Simulation summary

* MgNb2O6 [C2/m], on the lattice of MgV2O6: DFT (PBEsol) (remark: without LO-TO splitting) highest zone-center phonon frequency 935 cm-1; vs observed: MgNb2O6 (Pbcn): highest zone-centre phonon 906.8 cm⁻¹ (powder, doped, Raman)